First-principles data

Task: estimate the r2SCAN+D3(BJ) result for CuPt-ordered Ga2PAs (space group R3m).
Answer: average volume per atom 21.2 Å^3/atom

Task: estimate the LDA result for rock-salt indium nitride (space group Fm$\bar{3}$m, #225).
Answer: VRH shear modulus G 109.9 GPa, isotropic Young's modulus in the Voigt–Reuss–Hill (VRH) scheme 276.4 GPa, elastic stiffness constant C$_{11}$ 306.9 GPa, elastic stiffness constant C$_{12}$ 131.0 GPa, elastic stiffness constant C$_{44}$ 127.6 GPa and ν (Hill average) 0.257

Q: What does GGA-PBEsol give for BiIn$_5$Sb$_4$ (space group R3m, #160) (+1.5% strain applied along the [0001] axis)?
A: The average volume per atom is 35.6 Å^3/atom.

Q: What does GGA-PBEsol give for barium iron nitride (Ba$_3$FeN$_3$) (space group P6$_3$/m, #176)?
A: The average DOS within approximately ±0.4 eV of the Fermi level is 0.343 states/eV per atom and the maximum local spin moment is 1.446 μ_B.

Task: estimate the GGA-PBEsol result for cadmium metastannate (space group C2/m, #12).
Answer: m$_e$* 0.18 m_e

Task: estimate the PET-MAD-S 1.6 (machine-learned potential) result for bismuth arsenide (space group P6$_3$mc, #186).
Answer: average volume per atom 33.8 Å^3/atom

Task: estimate the PBE+D3 result for wurtzite cadmium telluride (space group P6$_3$mc, #186).
Answer: m$_e$* 0.06 m_e
Experiment gives CdTe (F-43m) an electron mass of 0.11 m_e (298 K).

Task: estimate the GGA-PBEsol result for FeAlF5 (space group Immm) (+0.75% uniaxial strain along [010]).
Answer: average volume per atom 12.0 Å^3/atom
Experiment gives unstrained FeAlF5 (Immm) a volume of 11.71 Å³/atom (diffraction).

Task: estimate the GGA-PBEsol result for iron orthogermanate (space group Fd$\bar{3}$m, #227) (lattice fixed to that of Co$_2$GeO$_4$).
Answer: average DOS within approximately ±0.4 eV of the Fermi level 0.437 states/eV per atom, spin polarization near E$_F$ -98.67 % and maximum local spin moment 3.547 μ_B
Measurements on Fe2GeO4 (Fd-3m) find an ordered moment of 4.05 μB (for Fe, the largest amplitude of a modulated moment, at 1.8 K, by neutron diffraction, on a powder).

Task: estimate the GGA-PBEsol result for a freestanding sheet of tungsten ditelluride (strained +1% along both in-plane axes).
Answer: electron affinity (EA) 3.69 eV

Q: What does HSE06+D3(BJ) give for cubic sodium bismuthide (external pressure of 2 GPa)?
A: The theoretical E$_g$^dir is 0.405 eV.
In experiments on Na3Bi (bilayer (two triple layers), (001) oriented, P63/mmc), the band gap is 0.41 eV (few layers, film, 2 layers, 5 K, scanning tunnelling spectroscopy).

Q: What does GGA-PBE give for ordered Si$_{0.5}$Ge$_{0.5}$O$_2$ (space group Cmmm, #65)?
A: The Debye temperature derived from elastic moduli is 875.0 K.

Q: What does r²SCAN give for NbWMoSi6 (space group Imm2) (at 8 GPa)?
A: The unit cell dimension a is 3.180 Å, the unit-cell parameter b is 7.858 Å, the c is 9.584 Å, the mass density is 7.506 g/cm³, the average nearest-neighbor distance is 2.585 Å and the d$_{min}$(Nb–first shell) is 2.625 Å.

Task: estimate the PW91 result for TiTa2Si6 (space group C222) (+1.6% uniaxial strain along [100]).
Answer: theoretical E$_g$ 0.00 eV

Task: estimate the PBE+D3(BJ) result for W4Se5Te3 (space group Cm) (+1.6% biaxial strain in the (100) plane).
Answer: energy difference ΔE with respect to the unstrained lattice 6.731 meV per atom and average in-plane stress (σ$_{xx}$ + σ$_{yy}$)/2 (tensile > 0) 3.054 GPa

Task: estimate the HSE result for Ge2InSbTe5 (space group Cm) (on the lattice of Ge2BiSbTe5).
Answer: theoretical E$_g$^dir 0.675 eV

Task: estimate the AM05 result for Ni2In-type Cu$_2$In (external pressure of 6 GPa).
Answer: average DOS within approximately ±0.2 eV of the Fermi level 0.171 states/eV per atom

Task: estimate the r²SCAN result for Cd$_2$I$_3$Sb$_3$Si$_2$ (space group Cm, #8).
Answer: theoretical E$_g$ 0.00 eV

Task: estimate the GGA-PBEsol result for the Ag-In compound AgIn$_2$ (space group R3m, #160).
Answer: average DOS within approximately ±0.2 eV of the Fermi level 0.387 states/eV per atom and ⟨v$_F$⟩ 9.747 10⁵ m/s

Q: What does WC give for titanium niobium vanadium oxide (Ti$_2$NbVO$_8$) (space group Immm, #71) (-2.4% (010) biaxial strain)?
A: The total magnetic moment per atom is 0.16 μB/atom.

Task: estimate the GLLB-SC result for a freestanding sheet of GeSb$_2$SeTe$_3$ (in-plane uniaxial ε = +3.6%, ⊥ shortest lattice translation).
Answer: theoretical E$_g$^dir 0.961 eV

Task: estimate the r2SCAN+D3(BJ) result for ordered Na$_{0.5}$Li$_{0.5}$C (space group Imm2, #44) (+3% (010) biaxial strain).
Answer: lowest Γ-point phonon frequency excluding acoustic modes (imaginary reported as negative) 171.2 cm-1

Task: estimate the GGA-PBEsol result for zirconium dioxide (space group Pca2$_1$, #29).
Answer: formation energy per atom -3.55 eV atom⁻¹
When ZrO2 (phase not stated) is measured, the formation enthalpy is -1080 kJ/mol (298 K).

Q: What does rVV10 give for calcium tin zinc selenide (CaSn$_2$ZnSe$_4$) (space group P4mm, #99) (external pressure of 2 GPa)?
A: The average volume per atom is 25.6 Å^3/atom.

Task: estimate the MACE-MPA-0 (machine-learned potential) result for HfO$_6$SiZn$_2$ (space group R3, #146).
Answer: lowest Γ-point phonon frequency excluding acoustic modes (imaginary reported as negative) 97.86 cm-1

Task: estimate the GGA-PBEsol result for TlNaBa2I6 (space group P4/mmm) (on the lattice of TlNaPb2I6).
Answer: average nearest-neighbor distance 3.342 Å and avg. NN distance at the Ba site (6 neighbors) 3.147 Å

Task: estimate the MACE-MPA-0 (machine-learned potential) result for Ta3Nb3CN2 (space group P3m1).
Answer: formation energy per atom -0.75 eV atom⁻¹

Task: estimate the LDA result for CsLaO2 (space group P4mm).
Answer: unit cell dimension a 4.361 Å, mass density 6.114 g/cm³ and average nearest-neighbor distance 2.410 Å

Task: estimate the MS2 result for rubidium cobalt arsenide (RbCo$_2$As$_2$) (space group I4/mmm, #139).
Answer: average DOS within approximately ±0.2 eV of the Fermi level 0.338 states/eV per atom

Q: What does GGA-PBE give for cubic barium stannate?
A: The B$_0$ is 136 GPa.
Experimentally, it has a bulk modulus of 176 GPa (cubic perovskite, powder, 300 K, high-pressure synchrotron x-ray diffraction).

Task: estimate the r2SCAN+rVV10 result for ordered PbS$_{0.25}$Se$_{0.5}$Te$_{0.25}$ (space group Pm, #6).
Answer: orientationally averaged effective hole mass (harmonic average) 0.197 m_e

Task: estimate the rev-vdW-DF2 result for B2 IrAl (space group Pm-3m).
Answer: average volume per atom 13.6 Å^3/atom